Task: estimate the HSE06 result for ZnIr2Se4 (P-3m1).
Answer: computed direct gap Eg^dir 0.72 eV

Task: estimate the HSE06 result for NaBaBi (P-62m, no. 189).
Answer: computed direct gap Eg^dir 0.90 eV

Task: estimate the HSE06 result for Ag3AsS3 (silver orthothioarsenite) (R3c, no. 161).
Answer: computed direct gap Eg^dir 2.42 eV
When Ag3AsS3 (R3c) is measured, the smallest direct gap is 2.17 eV (optical absorption).

Task: estimate the HSE06 result for Al4SiO4 (Cmc2_1, no. 36).
Answer: computed direct gap Eg^dir 3.80 eV